Calculated properties

Calculations on Ca3(BO3)As [P63/mmc] with r2SCAN meta-GGA yield a total magnetic moment per atom of 0.0 μB per atom. With r2SCAN+U, we obtain for Mg3CoV4P16O48 [P2] a calculated density of 3.05 g/cm^3 and a formation energy ΔEcp relative to the most competing phases of 9 meV per atom. Calculations on N3 Ta1 Zr1 [Cmcm] with DFT (PBEsol) yield a volume per atom of 11 A^3/atom. With r2SCAN meta-GGA, we obtain for a (01-12)-oriented surface of Al1 O2 Pd1 [R-3m] (slab: large) a r²SCAN ΔE_ads(F) of -0.33 eV. In the lab, HgAl2S4 (I-4) shows a volume of 22.07 Å³/atom (diffraction). Calculations on HgAl2S4 [I-4] with r2SCAN meta-GGA yield a volume per atom of 23 A^3/atom. With HSE06 hybrid DFT, we obtain for Gd1 S3 Si1 [R-3] a calculated direct band gap of 2.09 eV. As measured, BiRhO3 (Pnma) has a band gap of 1.3 eV (powder, diffuse reflectance). With HSE06 hybrid DFT, we obtain for BiRhO3 [Pnma] a calculated bandgap of 1.8 eV. Calculations on Ga1 I1 O6 Zn1 [P321] with G0W0 from r2SCAN yield a calculated G0W0 band gap of 3.49 eV. With r2SCAN meta-GGA, we obtain for Ru1 Sc3 Sn2 Y2 [P4/mmm] a ΔEf of -0.8 eV per atom. Calculations on Ag1 Nb2 O6 [P2_1/c] with r2SCAN meta-GGA yield a volume per atom of 13 A^3/atom. With r2SCAN meta-GGA, we obtain for Ho1 Sc3 Se1 [Pbcm] (remark: 4f moments left out; the magnetic order is undecided) a total magnetic moment per atom of 0.3 μB per atom. Calculations on Li1 N5 Ta3 Ti1 [C2] with r2SCAN meta-GGA yield a calculated bandgap of 0.0 eV. Calculations on a (10-10)-oriented surface of Re1 W3 Zr2 [P6_3/mmc] with r2SCAN meta-GGA yield a specific surface energy of 3.0 J/m2. Calculations on Mo2 Tc1 Ti2 [R-3m] with r2SCAN meta-GGA yield a calculated bandgap of 0.0 eV. Calculations on YCu8 [Immm] with r2SCAN meta-GGA yield a total magnetic moment per atom of 0.0 μB per atom. Calculations on SrHf15O31 [P1] with r2SCAN meta-GGA yield a total magnetic moment per atom of 0.0 μB per atom.